Task: estimate the rev-vdW-DF2 result for a substitutional Nb impurity at the W site (next to 6 O) in hexagonal WOSe (#187) (Nb doping level: 12.5%).
Answer: cell parameter a 3.041 angstrom, cell length c 11.72 angstrom, average distance from the dopant site to its 6 nearest neighbors 2.161 angstrom and volume change per atom -0.469 %

Task: estimate the DFT (LDA) result for a free-standing 2D crystal of BiI3-type FeCl3 (2 layers thick) (remark: not the ground state).
Answer: E_vac − E_CBM 7.2 eV

Q: What does DFT-HSE06 give for the (001) surface of alpha-cristobalite SiO2 (P41212) (10.7 Å film)?
A: The theoretical E_gap is 5.3 eV.
As measured, bulk SiO2 (amorphous, fused silica) has a band gap of 8.9 eV.

Task: estimate the DFT (LDA) result for rock-salt RbCl(001) surface (13.4 Å thick film) (remark: doubtful: it includes the strain energy of another functional's geometry).
Answer: surface energy per unit area 0.2 J/m2

Q: What does PET-OMat-S (machine-learned potential) give for tetragonal Ti-Ta-Ru compound TiTaRu2(110) surface (#123) (4.3 Å thick film)?
A: The surface energy per unit area is 2.2 J/m2.

Q: What does HSE06@PBE give for rhombohedral indium aluminum oxide InAlO3(11-20) surface (#161) (10.3 Å thick film)?
A: The valence band maximum below the vacuum level is 7.9 eV.

Task: estimate the revPBE+D3(BJ) result for rhombohedral Ca16SCl31 (#160).
Answer: largest single-site spin moment (m_max) 0.444 μ_B

Task: estimate the DFT-r2SCAN result for a substitutional Ga impurity at the Pt site (next to 2 Ge, 2 Ni, 2 Pt and 4 Si) in monoclinic PtNiGeSi (#6) (1 in every 8 substituted) (remark: doubtful: it includes the strain energy of another functional's geometry).
Answer: energy of substitution 2.6 eV

Q: What does PET-MAD-S 1.6 (machine-learned potential) give for α-WP2(100) surface (14.8 Å thick film)?
A: The surface energy per unit area is 1.6 J/m2.

Q: What does r²SCAN+D3(BJ) give for tetragonal ordered In0.5Al0.5P(100) surface (#115) (18.0 Å thick film)?
A: The E_vac − E_CBM is 4.2 eV.

Task: estimate the DFT-r2SCAN result for trigonal strontium indium cadmium antimonide SrInCdSb2 (#156).
Answer: cell parameter a 4.989 angstrom and cell length c 7.439 angstrom

Q: What does DFT-PBE give for ilmenite LiNbO3?
A: The average electronic part of the relative permittivity is 4.388, the long-wavelength refractive index n∞ averaged over polarisation directions is 2.095 and the ne − no is -0.424.
As measured, LiNbO3 (R3c) has an electronic permittivity of 4.5 (single crystal, at 1060 nm, square of refractive index at 1.06 um), a refractive index of 2.29 (at 600 nm) and a size of the birefringence of 0.0919 (single crystal, at 600 nm).

Task: estimate the MACE-MPA-0 (machine-learned potential) result for GaInAsSb (P3m1).
Answer: V/N 30 A^3/atom

Task: estimate the DFT-PBE result for rhombohedral ordered Hf0.5Zr0.5C(11-20) surface (#166) (9.9 Å thick film).
Answer: work function 3.4 eV

Q: What does DFT-PBEsol give for Al substituting for Ge (next to 4 Ge) in Ge3Sn (P-4m2) (8.33% Al)?
A: The density of electronic states g(E) within roughly 0.4 eV on either side of the Fermi level is 0.205 states/eV per atom.

Task: estimate the PBE+SOC result for orthorhombic ordered Ga0.5Al0.5As(110) surface (#31) (10.8 Å thick film).
Answer: E_vac − E_CBM 3.9 eV

Q: What does PET-OMAD-S+D3(BJ) (machine-learned potential) give for a neutral P vacancy in Cu3PSe4 (Pmn21) (32-atom cell, from the pure elements)?
A: The defect formation energy is 1.8 eV.

Q: What does rev-vdW-DF2 give for a free-standing 2D crystal of rhombohedral GeSb2Te4 (#160) (1-layer-thick film) (remark: doubtful)?
A: The E_vac − E_CBM is 4.4 eV.

Task: estimate the PET-MAD-S 1.6 (machine-learned potential) result for hexagonal NbMoCN(11-20) surface (#186) (7.3 Å thick film).
Answer: surface energy per unit area 2.9 J/m2

Task: estimate the DFT-r2SCAN result for a substitutional S impurity at the P site in tetragonal barium iridium phosphide BaIr2P2 (#139) (1 in every 10 substituted).
Answer: density of electronic states g(E) within roughly 0.4 eV on either side of the Fermi level 0.430 states/eV per atom

Task: estimate the DFT-PBEsol result for the (100) surface of Sr2RuNbO6 (I4/m) (5.6 Å film).
Answer: largest single-site spin moment (m_max) 0.468 μ_B

Q: What does DFT-PBEsol give for tetragonal Rh-Cu-Al compound RhCuAl4(100) surface (#97) (6.0 Å thick film)?
A: The work function is 4.4 eV.

Q: What does DFT-PBEsol give for the (010) surface of Pb5S4Se (Immm) (5.9 Å film)?
A: The surface energy per unit area is 0.2 J/m2.

Q: What does DFT-PBEsol give for the (11-20) surface of NiFe (P-6m2) (4.9 Å film)?
A: The mean NN distance is 2.394 angstrom, the extent of the slab's atomic coordinates along the surface normal is 3.616 angstrom and the shortest interatomic distance is 2.386 angstrom.

Task: estimate the DFT-PBE result for the (001) surface of FeSiO3 (C2/c) (5.0 Å film).
Answer: mean NN distance 1.712 angstrom, extent of the slab's atomic coordinates along the surface normal 3.358 angstrom and shortest interatomic distance 1.626 angstrom

Task: estimate the PBE0@PBE result for the (100) surface of anhydrite (CaSO4) (Cmcm) (3.5 Å film).
Answer: theoretical E_gap 7.6 eV

Task: estimate the DFT-PBEsol result for hexagonal ordered Ta0.5Nb0.5C(11-20) surface (#187) (6.1 Å thick film).
Answer: mean NN distance 2.099 angstrom, extent of the slab's atomic coordinates along the surface normal 4.418 angstrom and shortest interatomic distance 2.023 angstrom

Task: estimate the DFT-r2SCAN result for a thin film exposing the (001) face of lithium bromide LiBr (≈14-Å-thick layer).
Answer: E_vac − E_CBM 1.1 eV

Task: estimate the DFT-PBEsol result for a substitutional P impurity at the C site in trigonal Zr4Al2CS (#164) (1 in every 4 substituted).
Answer: density of electronic states g(E) within roughly 0.4 eV on either side of the Fermi level 0.461 states/eV per atom

Q: What does SevenNet-l3i5 (machine-learned potential) give for a substitutional Se impurity at the S site in cubic NiPS (#198) (1 in every 8 substituted)?
A: The energy of substitution is 0.2 eV.

Q: What does DFT-PBEsol give for orthorhombic LaTaN2O(110) surface (#69) (5.6 Å thick film)?
A: The mean NN distance is 2.029 angstrom, the extent of the slab's atomic coordinates along the surface normal is 4.779 angstrom and the shortest interatomic distance is 1.858 angstrom.

Q: What does PET-MAD-S 1.6+D3(BJ) (machine-learned potential) give for 3R-MoS2 (#160)?
A: The elastic stiffness c44 is 16.29 GPa.
Experimentally, it has a C44 of 16.9 GPa (3-layer polytype, Raman interlayer shear modes).